DFT results

| Crystal | Symmetry | Case | Method | Remark | Result | lab value |
|---|---|---|---|---|---|---|
| tetragonal Cu3Ag | I4/mmm, #139 | - | PBEsol | - | density of states N(E) averaged over approximately E_F ± 0.2 eV 0.294 states/eV per atom; average band velocity magnitude at E_F 10.84 10⁵ m/s | - |
| orthorhombic ordered AlSb0.2As0.8 | Immm, #71 | - | AM05 | - | density of states N(E) averaged over approximately E_F ± 0.2 eV 0.380 states/eV per atom | - |
| cubic ScNi4Cu | F-43m, #216 | - | r2SCAN+rVV10 | - | density of states N(E) averaged over approximately E_F ± 0.2 eV 0.993 states/eV per atom | - |
| rhombohedral Cu3Si2 | R-3m, #166 | +1.12% shear strain between [0001] and [1-100] | HSE06 | - | density of states N(E) averaged over approximately E_F ± 0.2 eV 0.237 states/eV per atom; ΔE vs. the undeformed cell 0.245 meV/atom; shear stress 0.570 GPa | - |
| Al5P2As2Bi | R3m | -1.5% biaxial strain in the (0001) plane | r2SCAN+SOC | - | density of states N(E) averaged over approximately E_F ± 0.2 eV 0.073 states/eV per atom | - |
| tetragonal Sr4ZnAl | P4/mmm, #123 | on the lattice of Ca4ZnAl | r2SCAN | doubtful | density of states N(E) averaged over approximately E_F ± 0.2 eV 0.538 states/eV per atom | - |
| trigonal ZrHfNbN3 | P3m1, #156 | - | LDA | - | density of states N(E) averaged over approximately E_F ± 0.2 eV 0.336 states/eV per atom | - |
| tetragonal LaNiO2 | P4/mmm, #123 | -3% biaxial strain in the (100) plane, other dimensions held | r2SCAN | - | density of states N(E) averaged over approximately E_F ± 0.2 eV 0.128 states/eV per atom; spin polarization near the Fermi level 49.73 %; highest spin magnetic moment among all atomic sites 0.889 μ_B | - |
| cubic MnCu4In | F-43m, #216 | +2% uniaxial strain along [110] | PBEsol | - | density of states N(E) averaged over approximately E_F ± 0.2 eV 0.307 states/eV per atom; spin polarization near the Fermi level 40.17 %; highest spin magnetic moment among all atomic sites 3.949 μ_B; ΔE vs. the undeformed cell 2.168 meV/atom; uniaxial tensile stress (negative in compression) 2.635 GPa | unstrained MnCu4In (P63mc): ordered moment 4.5 μB (for Mn, at 22 K, by neutron diffraction) |
| orthorhombic BaCu4As2 | Cmmm, #65 | at 20 GPa | HSE06 | - | density of states N(E) averaged over approximately E_F ± 0.2 eV 0.243 states/eV per atom | - |
| tetragonal CuTiGe | I4/mmm, #139 | - | PBEsol | - | density of states N(E) averaged over approximately E_F ± 0.2 eV 0.367 states/eV per atom; modulus of rigidity (Hill average) 82.20 GPa; isotropic Young's modulus in the Voigt–Reuss–Hill (VRH) scheme 208.4 GPa; elastic stiffness coefficient c11 235.3 GPa; elastic stiffness coefficient c12 120.9 GPa; elastic stiffness coefficient c13 86.54 GPa | - |
| MgWRu2 | P4/mmm | - | MS-PBEl | - | density of states N(E) averaged over approximately E_F ± 0.2 eV 0.353 states/eV per atom; average band velocity magnitude at E_F 4.355 10⁵ m/s | - |
| rhombohedral Ti3S3Se2Te | R3, #146 | +1.2% uniaxial strain along [0001] | r2SCAN | - | density of states N(E) averaged over approximately E_F ± 0.2 eV 0.267 states/eV per atom | - |
| B2 NiMn | - | +1.5% uniaxial strain along [111] | PBEsol | - | density of states N(E) averaged over approximately E_F ± 0.2 eV 0.787 states/eV per atom; average band velocity magnitude at E_F 3.235 10⁵ m/s; spin polarization near the Fermi level -64.88 %; highest spin magnetic moment among all atomic sites 3.434 μ_B; ΔE vs. the undeformed cell 2.294 meV/atom; uniaxial tensile stress (negative in compression) 4.057 GPa | - |
| monoclinic PdIn4Sb | C2/m, #12 | - | HSE06 | - | density of states N(E) averaged over approximately E_F ± 0.2 eV 0.368 states/eV per atom | - |
| hexagonal NbNiGe | P63mc, #186 | - | LDA | - | density of states N(E) averaged over approximately E_F ± 0.2 eV 0.625 states/eV per atom | - |
| tetragonal Mg5Ni | P4/mmm, #123 | - | OFR2 | - | density of states N(E) averaged over approximately E_F ± 0.2 eV 0.416 states/eV per atom | - |
| tetragonal Hf3Si2 | P4/mbm, #127 | -1% biaxial strain in the (001) plane | WC | - | density of states N(E) averaged over approximately E_F ± 0.2 eV 0.699 states/eV per atom | - |
| orthorhombic Ta2Nb2CN3 | Amm2, #38 | - | r2SCAN+rVV10 | - | density of states N(E) averaged over approximately E_F ± 0.2 eV 0.405 states/eV per atom | - |
| orthorhombic Ir2CuZn4 | Cmmm, #65 | on the lattice of Ir2AuZn4 | WC | - | density of states N(E) averaged over approximately E_F ± 0.2 eV 0.274 states/eV per atom | - |
| hexagonal SrMgAl4 | P6/mmm, #191 | - | PBEsol+D3 | - | density of states N(E) averaged over approximately E_F ± 0.2 eV 0.504 states/eV per atom | - |
| trigonal ZrPt2Se6 | P-3m1, #164 | - | rVV10 | - | density of states N(E) averaged over approximately E_F ± 0.2 eV 0.144 states/eV per atom; modulus of rigidity (Hill average) 27.30 GPa; isotropic Young's modulus in the Voigt–Reuss–Hill (VRH) scheme 68.21 GPa; elastic stiffness coefficient c11 134.3 GPa; elastic stiffness coefficient c12 39.64 GPa; elastic stiffness coefficient c13 23.34 GPa | - |
| tetragonal CoAu3 | P4/mmm, #123 | - | optB86b-vdW+SOC | not the ground state | density of states N(E) averaged over approximately E_F ± 0.2 eV 1.026 states/eV per atom; highest spin magnetic moment among all atomic sites 1.803 μ_B; max. abs. orbital moment on a single atom 0.080 μ_B | - |
| SrNiCu2 | R-3m | - | mBEEF | - | density of states N(E) averaged over approximately E_F ± 0.2 eV 0.459 states/eV per atom; average band velocity magnitude at E_F 5.243 10⁵ m/s | - |